Task: estimate the r²SCAN result for Heusler PrAg2In.
Answer: formation energy from the elements -0.41 eV per atom

Task: estimate the r²SCAN result for trigonal Bi1 Mg3 Sb1 (space group P3m1, no. 156).
Answer: magnetic moment 0.00 μ_B/atom

Task: estimate the PBEsol with the coupling to phonons result for LiAl7 (space group Fm-3m).
Answer: electronic heat capacity coefficient γ_el 9.44 mJ/(mol K²)

Task: estimate the r²SCAN result for monoclinic Cd1 In1 Li1 O3 (space group C2/m, no. 12).
Answer: ε_inf 4.36, minimum optical vibrational frequency 35 cm⁻¹, highest zone-centre phonon wavenumber with the longitudinal-optical (LO) correction 572 cm⁻¹ and in-phase vibration frequency of Li and its periodic replicas 264 cm⁻¹

Q: What does r²SCAN+rVV10 give for cubic K4 Sn23 (space group I-43m, no. 217) (without spin polarization)?
A: The D_calc is 5.15 g/cc, the atomization energy per atom is 3.20 eV per atom and the DOS at E_F is 0.335 per eV per atom.

Task: estimate the DD-r²SCANH with spin-orbit coupling result for orthorhombic Au1 Rb1 S1 (space group Cmcm, no. 63).
Answer: calculated E_g 3.56 eV

Task: estimate the r²SCAN+rVV10 result for AuScS2 (space group R-3m).
Answer: D_calc 5.69 g/cc

Q: What does r²SCAN+rVV10, averaged at 300 K give for Ga4P4Se3S13 (space group P1)?
A: The avg. m_h* is 0.94 m0.

Task: estimate the r²SCAN result for cubic LiZnSb.
Answer: average volume per atom 21.3 Å³ per atom

When Br1 F3 (Cmc21) is measured, the volume is 16.07 Å³/atom (diffraction).
Task: estimate the r²SCAN+D4 result for orthorhombic Br1 F3 (space group P212121, no. 19).
Answer: average volume per atom 15.8 Å³ per atom

Q: What does r²SCAN+rVV10 give for PbP2N4 (space group Cm)?
A: The average volume per atom is 12.8 Å³ per atom.

Q: What does phonons alone in PBEsol, with the spins held in order, at 300 K give for cubic Co1 Ga1 Rh2 (space group Fm-3m, no. 225)?
A: The intrinsic (phonon-limited) resistivity ρ at 300 K is 6.33 μΩ·cm and the mean free path of conduction electrons at 300 K limited by lattice vibrations alone is 46.4 nm.